Simulation summary

With rSCAN, we obtain for Zr$_3$Mn$_8$Si in P3m1 (FM ordering) a density of states N(E) averaged over approximately E$_F$ ± 0.4 eV of 0.878 states/eV per atom, a spin polarization near the Fermi level of 17.46 % and a largest single-site spin moment (m$_{max}$) of 2.065 Bohr magnetons.
With DFT (PBEsol), we obtain for Fe$_3$N$_4$ in Fd-3m a net magnetization of 0.42 Bohr magnetons per atom.
With rVV10, we obtain for CrBr$_2$ in C2/m (remark: not the ground state) an average volume per atom of 27.1 Å^3/atom.
With MACE-MPA-0 (machine-learned potential), we obtain for cubic SrTiO$_3$ in Pm-3m (-1.2% uniaxial deformation along [110]) an E$_{strained}$ − E$_{unstrained}$ of 1.519 meV atom⁻¹ and a stress along the uniaxial loading direction (positive for tension) of -3.312 GPa.
Calculations on TlRbSn$_2$I$_6$ in P4/mmm with DFT (PBE) yield a calculated lowest direct band-gap energy E$_{dir}$ of 0.422 eV.
Calculations on monoclinic ZrGeSiN4 in Cm with mBJ yield a calculated E$_{gap}$ of 1.17 eV.
Calculations on Fe$_3$NiSb$_3$As$_5$ in Pm with AM05 yield a net magnetization of 0.08 Bohr magnetons per atom.
With DFT (PBEsol), we obtain for B1 AlSb a formation enthalpy of 0.03 eV/atom. When AlSb (cubic, F-43m) is measured, the formation enthalpy is -50.2 kJ/mol (298 K).
With DFT (PBE), we obtain for Pb$_2$CGe in P-4m2 a density of states N(E) averaged over approximately E$_F$ ± 0.2 eV of 0.336 states/eV per atom.
With DFT (PBEsol), we obtain for BaH$_2$ in Pnma (uniaxially strained by +2.4% along [100], zero transverse strain) a ⟨d$_{NN}$⟩ of 2.638 angstrom, a minimum first-shell distance around Ba of 2.564 angstrom and a longest Ba bond length in the first coordination shell of 2.952 angstrom.
With r2SCAN+D3(BJ), we obtain for AuGaAlP3 in P3m1 (remark: doubtful: it includes the strain energy of another functional's geometry) a formation enthalpy of -0.26 eV/atom.
Calculations on Ca$_2$ZrTiO$_6$ in P4/mmm with rigid-ion Morse (force field) yield a B$_0$ of 180 GPa.
Calculations on Sr$_2$HfTiO$_6$ in P4mm ((001) in-plane biaxial strain of +3%) with MACE-MPA-0+D3(BJ) (machine-learned potential) yield an average volume per atom of 13.6 Å^3/atom.
With DFT (PBEsol), we obtain for ordered Cd$_{0.875}$Zn$_{0.125}$Se in P3m1 a conduction-band effective mass of 0.06 m_0.
With PET-OMat-S+D3(BJ) (machine-learned potential), we obtain for Li$_2$GeO$_3$ in Cmc2$_1$ ((010) in-plane biaxial strain of +1%) an average volume per atom of 10.7 Å^3/atom. Experimentally, unstrained Li2GeO3 (Cmc21) has a volume of 10.66 Å³/atom (diffraction).
Calculations on FePtNi$_2$ in P-3m1 with AM05 yield an average volume per atom of 12.0 Å^3/atom.